Simulation summary

Q: What does vdW-DF-C09 give for trigonal ordered PtS1.5Se0.5 (No. 156)?
A: The calculated bandgap energy is 0.28 eV.

Q: What does optB86b-vdW give for rhombohedral WGa3Al3O12 (No. 146)?
A: The calculated bandgap energy is 3.01 eV.

Q: What does mBJ give for trigonal Zn2MgO3 (No. 164)?
A: The calculated bandgap energy is 3.81 eV.
Experiment gives Zn2MgO3 (alloy, P63mc) a band gap of 3.99 eV (film, optical transmission).

Q: What does LDA give for monoclinic Hf5N5O2 (No. 12) (-1.5% uniaxial strain along [010])?
A: The calculated bandgap energy is 0.00 eV.

Task: estimate the PBE0@PBE result for tetragonal potassium chlorostannate (No. 128) (+3% uniaxial strain along [001], other dimensions held).
Answer: calculated bandgap energy 4.94 eV

Q: What does GFN1-xTB (tight binding) give for hexagonal BN (boron nitride) (No. 187) (+1% biaxial strain in the (0001) plane)?
A: The calculated bandgap energy is 3.89 eV.
Experimentally, unstrained BN (P-6m2) has an optical gap of 6.04 eV (deep-UV cryogenic micro-photoluminescence of the exciton).

Q: What does PBE0@PBE give for rhombohedral NbBiLi2O6 (No. 146) (-1.5% biaxial strain in the (0001) plane, other dimensions held)?
A: The calculated bandgap energy is 3.93 eV.

Q: What does GW (G0W0@PBE) give for monoclinic AlGa2ScN4 (No. 6)?
A: The calculated bandgap energy is 3.73 eV.

Q: What does r2SCAN give for petedunnite (CaZnSi2O6) (C2/c) (+2.25% shear strain between [100] and [010])?
A: The calculated bandgap energy is 4.97 eV.

Task: estimate the PBEsol result for orthorhombic VSe (vanadium(II) selenide) (No. 63).
Answer: calculated bandgap energy 0.24 eV

Task: estimate the HSE06 result for rhombohedral VCl3 (vanadium trichloride) (No. 148) (remark: not the ground state).
Answer: calculated bandgap energy 0.00 eV
In the lab, VCl3 (R-3) shows a band gap of 2.08 eV (film, 1 layer, 4.3 K, scanning tunnelling spectroscopy).

Task: estimate the GW (G0W0@PBE) result for tetragonal K2HF (No. 123) (+3% biaxial strain in the (110) plane, other dimensions held).
Answer: calculated bandgap energy 6.74 eV

Q: What does PBE give for orthorhombic Sn2Cu3Ni3 (No. 25) (+3.6% uniaxial strain along [001], other dimensions held)?
A: The calculated bandgap energy is 0.00 eV.

Q: What does PW91 give for orthorhombic NbOS (No. 65)?
A: The calculated bandgap energy is 0.00 eV.

Task: estimate the GW (G0W0@PBE) result for hexagonal Lu2O3 (lutetium sesquioxide) (No. 191) (remark: doubtful).
Answer: calculated bandgap energy 2.06 eV
Experimentally, Lu2O3 (Ia-3) has a band gap of 5.5 eV.

Task: estimate the HSE06@PBE result for tetragonal ZnMgRb2F6 (No. 123) (+1.5% biaxial strain in the (001) plane, other dimensions held).
Answer: calculated bandgap energy 7.03 eV

Q: What does r2SCAN+rVV10 give for HfZrSiTa (Pm)?
A: The calculated bandgap energy is 0.00 eV.

Task: estimate the WC result for eta-Sn4Au (No. 68) (-0.8% biaxial strain in the (010) plane).
Answer: calculated bandgap energy 0.00 eV

Task: estimate the r2SCAN result for hexagonal GaGe (No. 194) (on the lattice of SnGe).
Answer: calculated bandgap energy 0.00 eV

Q: What does r2SCAN give for wurtzite gallium monoarsenide (-2.4% biaxial strain in the (0001) plane)?
A: The calculated bandgap energy is 1.07 eV.
Experimentally, unstrained GaAs (phase not stated) has a band gap of 1.42 eV (298 K, direct, intrinsic).

Q: What does GW (G0W0@PBE) give for hexagonal MoSSe (No. 186) (+1.6% biaxial strain in the (0001) plane) (remark: doubtful)?
A: The calculated bandgap energy is 1.16 eV.
When MoSSe (P3m1) is measured, the optical gap is 1.68 eV (film, 1 layer, photoluminescence).

Q: What does r2SCAN give for monoclinic ordered In0.25Ga0.75Sb (No. 6) (-3% uniaxial strain along [001])?
A: The calculated bandgap energy is 0.00 eV.
In the lab, unstrained In0.25Ga0.75Sb (alloy, F-43m) shows a band gap of 0.5 eV (polycrystal, 300 K, electrical and optical).

Task: estimate the HSE06@PBE result for Li2CO3 (C2/m).
Answer: calculated bandgap energy 6.59 eV
Experiment gives Li2CO3 (C2/c) an optical gap of 7.5 eV (roughly, between 7.1 and 7.6 eV by the onset's assumed shape, at 295 K, by reflection electron energy loss spectroscopy).

Task: estimate the GW (G0W0@PBEsol) result for ε-iron monosilicide (No. 198) (-0.8% uniaxial strain along [111]) (remark: doubtful: the gap is so narrow that the bands may be crossed or inverted).
Answer: calculated bandgap energy 0.13 eV
When unstrained FeSi (cubic B20, P213) is measured, the band gap is 0.07 eV (single crystal, infrared reflectivity).